Crystal; Symmetry; Case; experimental value; Method; Bulk elastic modulus [GPa]
PbPtF6; R-3; -; -; r²SCAN+rVV10; 65
ErMoB3; P21/m; spin polarisation off; -; DFT-PBE; 202
La3Ti2N6; I4/mmm; -; -; DFT-r2SCAN; 163
ordered Hf0.5Zr0.5Ni; Pmma; -; -; DFT-r2SCAN; 155
Mg5N2TeCl2; I4/mmm; -; -; r²SCAN+rVV10; 42
KAu2; Fd-3m; -; -; DFT-r2SCAN; 66
HgTe; Pm-3n; -; HgTe (F-43m): bulk modulus = 42.3 GPa; r²SCAN+rVV10; 32
BaScO2F; P4/mmm; -; -; DFT-r2SCAN; 129
TaVBe4; P-6m2; -; -; DFT-r2SCAN; 163
ScMnBe4; F-43m; no spin; -; DFT-r2SCAN; 134
Y2Pd3Te3; Cc; -; -; r²SCAN+rVV10; 74
ThAsSe; P4/nmm; -; -; r²SCAN+rVV10; 95
ZnBe2Te3; Imm2; -; -; r²SCAN+rVV10; 58
EuRh5H2; Cmmm; -; -; DFT-r2SCAN; 157
BaB2O4; C2/c; -; BaB2O4 (phase not stated): bulk modulus = 60.6 GPa; DFT-r2SCAN; 65
LuScAs2; R-3m; -; -; DFT-r2SCAN; 89
K4Li3As7Te7O42; P3; -; -; r²SCAN+rVV10; 55
La2HgSb4; P-4m2; -; -; DFT-r2SCAN; 57
calcite-type CrBO3; -; -; -; r²SCAN+rVV10; 220
ScCr2Al4; I4/mmm; no spin; -; DFT-r2SCAN; 137
Ni2CuZn; P4/mmm; -; -; DFT-r2SCAN; 184
Zr2ZnGa7; Immm; -; -; DFT-PBE; 87
ThIrZn; P-62m; -; -; DFT-r2SCAN; 133
EuMgAg; Pnma; -; -; DFT-PBE; 37
CrFeBe4; F-43m; -; -; DFT-r2SCAN; 116
LiIrB; P63/mmc; spin polarisation off; -; DFT-r2SCAN; 97
LiLuSi; P-62m; -; -; DFT-r2SCAN; 69
NaAlGe; P4/nmm; -; -; DFT-r2SCAN; 42
Tl2TeCl6; Fm-3m; -; -; r²SCAN+rVV10; 23
RbGdPt6B2; P6/mmm; -; -; DFT-r2SCAN; 50
BeWO4; I41/a; spin polarisation off; -; DFT-r2SCAN; 250
P-AuBr; -; -; -; DFT-r2SCAN; 11